{"compound": "La₃TiAl₂O₉", "space_group": "P4/mmm, No. 123", "method": "vdW-DF-C09", "average DOS within approximately ±0.4 eV of the Fermi level [states/eV per atom]": 0.195, "spin polarization near E_F [%]": 25.63, "maximum atom-resolved spin moment [μB]": 0.441}
{"compound": "MoCoB", "space_group": "Pnma", "system": "-1% biaxial strain in the (010) plane", "method": "GGA-PBE", "average DOS within approximately ±0.4 eV of the Fermi level [states/eV per atom]": 0.550, "ΔE vs. the undeformed cell [meV per atom]": 3.156, "average of the two in-plane principal stresses (tension taken as positive) [GPa]": -5.013}
{"compound": "VMoS₄", "space_group": "P2₁/c, No. 14", "system": "under 5 GPa", "method": "GGA-PBE", "average DOS within approximately ±0.4 eV of the Fermi level [states/eV per atom]": 0.668, "spin polarization near E_F [%]": 47.02, "maximum atom-resolved spin moment [μB]": 1.734}
{"compound": "TaWN₂", "space_group": "Pmm2, No. 25", "system": "+1.5% biaxial strain in (001), no Poisson relaxation", "method": "r²SCAN", "average DOS within approximately ±0.4 eV of the Fermi level [states/eV per atom]": 0.396, "ΔE vs. the undeformed cell [meV per atom]": 13.51, "average of the two in-plane principal stresses (tension taken as positive) [GPa]": 13.30}
{"compound": "Co₄B₃", "space_group": "C2/c, No. 15", "system": "biaxial ε_∥ = +3%, (100) plane", "method": "GGA-PBE", "average DOS within approximately ±0.4 eV of the Fermi level [states/eV per atom]": 0.948, "spin polarization near E_F [%]": -25.07, "maximum atom-resolved spin moment [μB]": 0.362, "ΔE vs. the undeformed cell [meV per atom]": 17.78, "average of the two in-plane principal stresses (tension taken as positive) [GPa]": 10.85}
{"compound": "AuAgGa4", "space_group": "Pmn21", "method": "GGA-PBEsol", "average DOS within approximately ±0.4 eV of the Fermi level [states/eV per atom]": 0.323}
{"compound": "Au₁₀InBi", "space_group": "C2, No. 5", "method": "GGA-PBEsol", "average DOS within approximately ±0.4 eV of the Fermi level [states/eV per atom]": 0.296}
{"compound": "Ti₂SSe₂Te", "space_group": "P3m1, No. 156", "method": "LDA", "average DOS within approximately ±0.4 eV of the Fermi level [states/eV per atom]": 0.620}
{"compound": "C36 NbCo2", "space_group": "P63/mmc", "system": "at 10 GPa", "method": "r²SCAN", "average DOS within approximately ±0.4 eV of the Fermi level [states/eV per atom]": 1.353}
{"compound": "Au₅Pb₂O₆", "space_group": "P-31m, No. 162", "method": "LDA", "average DOS within approximately ±0.4 eV of the Fermi level [states/eV per atom]": 0.270}
{"compound": "Pt₁₀HgPbSi₂", "space_group": "Pmmm, No. 47", "system": "biaxial ε_∥ = -1%, (100) plane", "method": "LDA", "average DOS within approximately ±0.4 eV of the Fermi level [states/eV per atom]": 0.439}
{"compound": "Sn₃Sb₄", "space_group": "Fd-3m, No. 227", "system": "under 3 GPa", "method": "LDA", "average DOS within approximately ±0.4 eV of the Fermi level [states/eV per atom]": 0.628}
{"compound": "Ti₃C₂Ge", "space_group": "P6₃/mmc, No. 194", "system": "biaxial ε_∥ = +1.5%, (0001) plane", "method": "AM05", "average DOS within approximately ±0.4 eV of the Fermi level [states/eV per atom]": 0.308, "ΔE vs. the undeformed cell [meV per atom]": 6.704, "average of the two in-plane principal stresses (tension taken as positive) [GPa]": 6.009}
{"compound": "ordered SnS₀.₅Se₁.₅", "space_group": "P-3m1, No. 164", "system": "in the Mo₂SSe₃ lattice", "method": "r²SCAN", "remark": "doubtful", "average DOS within approximately ±0.4 eV of the Fermi level [states/eV per atom]": 0.553}
{"compound": "TaGeSi", "space_group": "P4mm, No. 99", "method": "LDA", "average DOS within approximately ±0.4 eV of the Fermi level [states/eV per atom]": 0.278}
{"compound": "MgTi₂O₄ spinel", "space_group": "Fd-3m, No. 227", "system": "biaxial ε_∥ = -2.4%, (001) plane", "method": "r²SCAN", "average DOS within approximately ±0.4 eV of the Fermi level [states/eV per atom]": 0.562, "ΔE vs. the undeformed cell [meV per atom]": 9.358, "average of the two in-plane principal stresses (tension taken as positive) [GPa]": -5.672}
{"compound": "Cu₂SnO₄", "space_group": "Fd-3m, No. 227", "method": "LDA", "average DOS within approximately ±0.4 eV of the Fermi level [states/eV per atom]": 0.862, "maximum atom-resolved spin moment [μB]": 0.000}
{"compound": "Nb₂MoReS₈", "space_group": "Pmm2, No. 25", "system": "+0.8% [100] uniaxial strain", "method": "TPSS", "average DOS within approximately ±0.4 eV of the Fermi level [states/eV per atom]": 0.241}
{"compound": "ordered Hf₀.₁₂₅Ti₀.₈₇₅Si", "space_group": "Fmmm, No. 69", "system": "biaxial ε_∥ = +2%, (100) plane", "method": "GGA-PBEsol", "average DOS within approximately ±0.4 eV of the Fermi level [states/eV per atom]": 0.601, "ΔE vs. the undeformed cell [meV per atom]": 6.877, "average of the two in-plane principal stresses (tension taken as positive) [GPa]": 3.925}
{"compound": "CaNi4S8", "space_group": "R-3m", "method": "r²SCAN", "remark": "not the ground state", "average DOS within approximately ±0.4 eV of the Fermi level [states/eV per atom]": 0.374, "spin polarization near E_F [%]": 46.40, "maximum atom-resolved spin moment [μB]": 1.268}
{"compound": "W6Ir5Pt", "space_group": "Pmm2", "system": "at 2.5 GPa", "method": "GGA-PBEsol", "average DOS within approximately ±0.4 eV of the Fermi level [states/eV per atom]": 0.558}
{"compound": "Zr₂SnMoS₈", "space_group": "P2/m, No. 10", "method": "rVV10", "average DOS within approximately ±0.4 eV of the Fermi level [states/eV per atom]": 0.287}
{"compound": "Ti₃V₂Ge₃", "space_group": "P6₃/mcm, No. 193", "method": "PBE+D2", "average DOS within approximately ±0.4 eV of the Fermi level [states/eV per atom]": 0.747}
{"compound": "TaWS₄", "space_group": "Cm, No. 8", "system": "+3.6% [100] uniaxial strain", "method": "GGA-PBE", "remark": "doubtful: the average over energy may be far from the value at the Fermi level itself, and can even change the other way", "average DOS within approximately ±0.4 eV of the Fermi level [states/eV per atom]": 0.316}
{"compound": "FePt (iron platinum)", "space_group": "R-3m, No. 166", "system": "(10-11)-layered antiferromagnetic order", "method": "GGA-PBE", "average DOS within approximately ±0.4 eV of the Fermi level [states/eV per atom]": 1.084, "maximum atom-resolved spin moment [μB]": 2.955, "lab value": "FePt (P4/mmm): ordered moment 2.8 μB (for Fe)"}
{"compound": "NiMn", "space_group": "Amm2, No. 38", "system": "under 15 GPa", "method": "GGA-PBEsol", "average DOS within approximately ±0.4 eV of the Fermi level [states/eV per atom]": 1.289, "maximum atom-resolved spin moment [μB]": 1.351}
{"compound": "Zr₅CrN₆", "space_group": "Pmmm, No. 47", "system": "in the Zr₅TiN₆ lattice", "method": "optB88-vdW", "average DOS within approximately ±0.4 eV of the Fermi level [states/eV per atom]": 0.343, "spin polarization near E_F [%]": 2.28, "maximum atom-resolved spin moment [μB]": 2.525}
{"compound": "Mo₃O", "space_group": "P-31c, No. 163", "method": "MS2", "average DOS within approximately ±0.4 eV of the Fermi level [states/eV per atom]": 0.772}
{"compound": "VCrSe₂", "space_group": "C2/m, No. 12", "system": "biaxial ε_∥ = +1%, (001) plane", "method": "GGA-PBE", "average DOS within approximately ±0.4 eV of the Fermi level [states/eV per atom]": 0.625, "maximum atom-resolved spin moment [μB]": 3.415, "ΔE vs. the undeformed cell [meV per atom]": 0.959, "average of the two in-plane principal stresses (tension taken as positive) [GPa]": 0.934}
{"compound": "PtHgIn", "space_group": "R3m, No. 160", "method": "LAK", "average DOS within approximately ±0.4 eV of the Fermi level [states/eV per atom]": 0.382}
{"compound": "La₅Sb₃", "space_group": "P6₃/mcm, No. 193", "method": "r²SCAN", "remark": "doubtful", "average DOS within approximately ±0.4 eV of the Fermi level [states/eV per atom]": 0.976}
{"compound": "CoFe2O4", "space_group": "F-43m", "method": "GGA-PBE", "average DOS within approximately ±0.4 eV of the Fermi level [states/eV per atom]": 0.940, "spin polarization near E_F [%]": -14.90, "maximum atom-resolved spin moment [μB]": 3.551}